We ran Boltzmann equation in r²SCAN+rVV10 on beta-GaS [P63/mmc] and found that its relative coherence contribution to the lattice thermal conductivity at 300 K (BTE, r2SCAN) is 0.00 %, its max-to-min anisotropy ratio of the phonon thermal conductivity at 300 K from r²SCAN BTE calculations is 13.44, its r2SCAN BTE phonon thermal conductivity κph in the direction of poorest heat conduction at 300 K is 3.04 W/(m·K), its mean fractional phonon linewidth at T = 300 K from r²SCAN Boltzmann transport calculations is 0.50 % and its κl,avg (300 K, phonon BTE, r2SCAN) is 28.22 W/(m·K). In the lab, GaS (P63/mmc) shows a thermal conductivity of 10 W/(m K) (single crystal, in the basal plane, 295 K, steady-state heat flow).
We ran Boltzmann equation in r²SCAN+rVV10 on Ti4Li2O9 [P-3c1] and found that its relative coherence contribution to the lattice thermal conductivity at 300 K (BTE, r2SCAN) is 17.02 %, its κL,max/κL,min (r2SCAN+vdW, 300 K) is 1.1, its smallest principal value of the lattice thermal conductivity tensor at 300 K from r²SCAN with van der Waals interactions is 4.35 W/(m·K), its mean relative phonon linewidth at 300 K (dispersion-corrected r2SCAN) is 3.2 % and its κl,avg (300 K, phonon BTE, r2SCAN) is 4.50 W/(m·K).
When SnSrTeO6 [P312] is calculated with Boltzmann equation in r²SCAN, the relative coherence contribution to the lattice thermal conductivity at 300 K (BTE, r2SCAN) is 1.59 %, the max-to-min anisotropy ratio of the phonon thermal conductivity at 300 K from r²SCAN BTE calculations is 2.28, the r2SCAN BTE phonon thermal conductivity κph in the direction of poorest heat conduction at 300 K is 4.36 W/(m·K), the mean fractional phonon linewidth at T = 300 K from r²SCAN Boltzmann transport calculations is 1.05 % and the Tr(κL)/3 (r2SCAN, T = 300 K) is 8.09 W/(m·K).
We ran Boltzmann equation in r²SCAN+rVV10 on ZrOTe [P4/nmm] and found that its relative coherence contribution to the lattice thermal conductivity at 300 K (BTE, r2SCAN) is 1.00 %, its max-to-min anisotropy ratio of the phonon thermal conductivity at 300 K from r²SCAN BTE calculations is 6.50, its r2SCAN BTE phonon thermal conductivity κph in the direction of poorest heat conduction at 300 K is 2.09 W/(m·K) and its mean fractional phonon linewidth at T = 300 K from r²SCAN Boltzmann transport calculations is 1.70 %.
When Sc2GeTe4 [C2/m] is calculated with Boltzmann equation in r²SCAN+rVV10, the relative coherence contribution to the lattice thermal conductivity at 300 K (BTE, r2SCAN) is 14.00 %, the max-to-min anisotropy ratio of the phonon thermal conductivity at 300 K from r²SCAN BTE calculations is 1.30, the r2SCAN BTE phonon thermal conductivity κph in the direction of poorest heat conduction at 300 K is 1.05 W/(m·K), the mean fractional phonon linewidth at T = 300 K from r²SCAN Boltzmann transport calculations is 4.20 % and the κl,avg (300 K, phonon BTE, r2SCAN) is 1.17 W/(m·K).
When In2Pd [Fm-3m] is calculated with Boltzmann equation in r²SCAN, the relative coherence contribution to the lattice thermal conductivity at 300 K (BTE, r2SCAN) is 1.72 % and the mean fractional phonon linewidth at T = 300 K from r²SCAN Boltzmann transport calculations is 2.61 %.
When AgMgInTe3 [Cm] is calculated with Boltzmann equation in r²SCAN+rVV10, the relative coherence contribution to the lattice thermal conductivity at 300 K (BTE, r2SCAN) is 3.40 %, the max-to-min anisotropy ratio of the phonon thermal conductivity at 300 K from r²SCAN BTE calculations is 1.21, the r2SCAN BTE phonon thermal conductivity κph in the direction of poorest heat conduction at 300 K is 1.55 W/(m·K), the mean fractional phonon linewidth at T = 300 K from r²SCAN Boltzmann transport calculations is 3.09 %, the κl,avg (300 K, phonon BTE, r2SCAN) is 1.68 W/(m·K) and the average lattice thermal conductivity at 300 K for a grain size of 20 nm (r2SCAN+rVV10) is 0.682 W/(m·K).
When Cu2AgPS4 [Pmn21] is calculated with Boltzmann equation in r²SCAN, the relative coherence contribution to the lattice thermal conductivity at 300 K (BTE, r2SCAN) is 12.68 %, the max-to-min anisotropy ratio of the phonon thermal conductivity at 300 K from r²SCAN BTE calculations is 1.16, the minimum over directions of the r2SCAN lattice thermal conductivity (LTC) at 300 K is 1.14 W/(m·K), the mean fractional phonon linewidth at T = 300 K from r²SCAN Boltzmann transport calculations is 4.99 % and the κl,avg (300 K, phonon BTE, r2SCAN) is 1.25 W/(m·K).
When Pr3TiSb5 [P63/mcm] is calculated with Boltzmann equation in r²SCAN, the relative coherence contribution to the lattice thermal conductivity at 300 K (BTE, r2SCAN) is 10.00 % and the mean fractional phonon linewidth at T = 300 K from r²SCAN Boltzmann transport calculations is 1.40 %.
When Mn2RaAs2 [I4/mmm] is calculated with Boltzmann equation in r²SCAN, the relative coherence contribution to the lattice thermal conductivity at 300 K (BTE, r2SCAN) is 1.45 % and the mean fractional phonon linewidth at T = 300 K from r²SCAN Boltzmann transport calculations is 1.21 %.
When ordered Bi2Te1.5S1.5 [R3m] is calculated with Boltzmann equation in r²SCAN+rVV10, the relative coherence contribution to the lattice thermal conductivity at 300 K (BTE, r2SCAN) is 12.22 %, the mean fractional phonon linewidth at T = 300 K from r²SCAN Boltzmann transport calculations is 4.32 % and the κl,avg (300 K, phonon BTE, r2SCAN) is 1.60 W/(m·K).
When AlGaCu2Te4 [I-4] is calculated with Boltzmann equation in r²SCAN+rVV10, the relative coherence contribution to the lattice thermal conductivity at 300 K (BTE, r2SCAN) is 1.00 %, the max-to-min anisotropy ratio of the phonon thermal conductivity at 300 K from r²SCAN BTE calculations is 1.02, the r2SCAN BTE phonon thermal conductivity κph in the direction of poorest heat conduction at 300 K is 12.09 W/(m·K), the mean fractional phonon linewidth at T = 300 K from r²SCAN Boltzmann transport calculations is 1.00 % and the κl,avg (300 K, phonon BTE, r2SCAN) is 12.25 W/(m·K).
When La2Sn2O7 [Fd-3m] is calculated with Boltzmann equation in r²SCAN, the relative coherence contribution to the lattice thermal conductivity at 300 K (BTE, r2SCAN) is 6.00 %, the max-to-min anisotropy ratio of the phonon thermal conductivity at 300 K from r²SCAN BTE calculations is 1.00, the minimum over directions of the r2SCAN lattice thermal conductivity (LTC) at 300 K is 7.44 W/(m·K), the mean fractional phonon linewidth at T = 300 K from r²SCAN Boltzmann transport calculations is 2.10 % and the κl,avg (300 K, phonon BTE, r2SCAN) is 7.44 W/(m·K).
When Al2Mg2Se4S [P-3m1] is calculated with Boltzmann equation in r²SCAN+rVV10, the relative coherence contribution to the lattice thermal conductivity at 300 K (BTE, r2SCAN) is 2.57 %, the κL,max/κL,min (r2SCAN+vdW, 300 K) is 8.42, the r2SCAN BTE phonon thermal conductivity κph in the direction of poorest heat conduction at 300 K is 0.92 W/(m·K), the mean relative phonon linewidth at 300 K (dispersion-corrected r2SCAN) is 2.3 % and the κl,avg (300 K, phonon BTE, r2SCAN) is 5.46 W/(m·K).
We ran Boltzmann equation in r²SCAN+rVV10 on Bi2OSe2 [P4/nmm] and found that its relative coherence contribution to the lattice thermal conductivity at 300 K (BTE, r2SCAN) is 10.44 %, its mean fractional phonon linewidth at T = 300 K from r²SCAN Boltzmann transport calculations is 5.68 % and its κl,avg (300 K, phonon BTE, r2SCAN) is 1.84 W/(m·K).
We ran Boltzmann equation in r²SCAN on zircon-type CrCaO4 and found that its relative coherence contribution to the lattice thermal conductivity at 300 K (BTE, r2SCAN) is 7.08 % and its mean fractional phonon linewidth at T = 300 K from r²SCAN Boltzmann transport calculations is 2.86 %.